Calculated properties

SrAg2SnS4 in I222 / r2SCAN meta-GGA / atomic volume: 24.0 Å^3/atom
MgSb2O6 in Pbcn / r2SCAN meta-GGA / atomic volume: 11.3 Å^3/atom; vs experiment: MgSb2O6 (P42/mnm): volume = 10.97 Å³/atom (diffraction)